Compound; Space group; Functional; Average volume per atom [A^3/atom]; measured
RbNi5As3; Cmcm; r2SCAN; 15.4; -
half-Heusler SnPdTi; -; HSE06; 19.4; -
CsBiTe2; R-3m; r2SCAN+rVV10; 40.4; -
η-Zn2Mg; -; r2SCAN; 16.0; volume = 16.23 Å³/atom (diffraction)
He2Ba2CuScO4; P4/mmm; r2SCAN; 14.4; -
Cu16YbBa7O16; I-42m; r2SCANh; 16.0; -
HgSb2; P-3m1; r2SCAN; 29.8; -
Ba8AuBi5; I-4; r2SCAN+rVV10; 41.8; -
Zr2GeTe; P63/mmc; PBEsol; 21.9; -
zinc-blende gallium(III) antimonide; F-43m; r2SCAN+rVV10; 28.5; -
Cs3Cu4MnS8O32; P1; r2SCAN+U; 14.7; -
HfSc4N5; R-3m; r2SCAN; 11.4; -
ScAsTe; Pnma; r2SCAN+D4; 22.2; -
GaSc5S4; I4/m; r2SCAN; 18.4; -
VBi7Sb24S48; Cm; r2SCAN+rVV10; 24.8; -
SnHgAg2TeSe3; Cm; r2SCAN; 29.5; -
Mn13Ge2; P-1; PBEsol; 10.9; -
SmCsGeSe4; P212121; HSEsol; 30.9; volume = 31.04 Å³/atom (298 K, diffraction)
ZrAg3Te4; P-43m; r2SCAN+rVV10; 31.9; -
NdAlO3; R-3c; r2SCAN; 10.6; volume = 10.69 Å³/atom (diffraction)
Po2TeSe6; C2/m; r2SCAN+D4; 29.5; -
InAc2Te; Fm-3m; r2SCAN+rVV10; 34.4; -
NaCdSbS3; C2/c; r2SCAN; 23.6; -
hexagonal lanthanum oxysulphide; -; HSE06; 19.7; volume = 19.70 Å³/atom (diffraction)